Calculated properties

At the HSEsol level, AlGaSb₂ (P4̄m2) shows a theoretical E_gap of 1.06 eV.
At the HSE06 level, K₂S₃Ti (C2/m) shows a theoretical E_gap of 2.37 eV.
According to HSE06, N₇Na₇Re₂ (P1) has a theoretical E_gap of 2.89 eV.
According to HSE06, InNOZn (P3m1) has a theoretical E_gap of 1.08 eV.
At the HSE06 level, BiIrS₃ (Pnma) shows a theoretical E_gap of 1.07 eV.
According to r2SCAN+rVV10, Ba₂F₁₂Rb₂V₃ (P3̄) has a theoretical E_gap of 2.91 eV.
At the r²SCAN level, BaBeGeO4 (Cm) shows a theoretical E_gap of 4.68 eV.
According to PBEsol, CuLaLi₂ (F4̄3m) has a theoretical E_gap of 0.00 eV.
As measured, TiOF2 (cubic, Pm-3m) has a band gap of 2.97 eV (powder, UV-Vis diffuse reflectance). At the HSE06 level, titanium oxyfluoride (TiOF₂) (P3₁21) shows a theoretical E_gap of 4.69 eV.
At the r2SCAN+rVV10 level, Ga₃Mn₅Y₄ (C2/m) shows a theoretical E_gap of 0.00 eV.
At the r²SCAN level, Ba₂FeO₆Rh (R3̄m) shows a theoretical E_gap of 0.00 eV.
At the HSE06 level, Li₂P₂Zr (P3̄m1) shows a theoretical E_gap of 0.06 eV.
At the r2SCAN+rVV10 level, Br₉Tl₃Y₂ (P3̄m1) shows a theoretical E_gap of 3.69 eV.
According to r2SCAN+U, NaMnSbO3 (P-1) has a theoretical E_gap of 2.86 eV.
According to r²SCAN, Pa2SiSe (R-3m) has a theoretical E_gap of 0.00 eV.
According to r2SCAN+D4, AgHgAlI6 (Fdd2) has a theoretical E_gap of 2.07 eV.
Experiment gives GaP (sphalerite, F-43m) a band gap of 2.24 eV (298 K). According to r²SCAN, gallium phosphide (GaP) (P6₄22) has a theoretical E_gap of 0.59 eV.
At the PBEsol level, Hf₃Ir₃Ta₂ (P6₃/mcm) shows a theoretical E_gap of 0.00 eV.
According to r2SCAN+U, KMnGa2O5 (C2/m) has a theoretical E_gap of 2.49 eV.
At the r²SCAN level, LiMnSe₂ (P6̄m2) shows a theoretical E_gap of 0.00 eV.
At the HSE06 with spin-orbit coupling level, CaS₂Sr (R3̄m) shows a theoretical E_gap of 3.35 eV.
According to HSE06, ClHHg (P4/nmm) has a theoretical E_gap of 5.20 eV.
At the r²SCAN level, Cl₆Cs₂HgNi (I4/mmm) shows a theoretical E_gap of 0.87 eV.
At the HSE06 level, TlSbO3 (P-31m) shows a theoretical E_gap of 3.45 eV.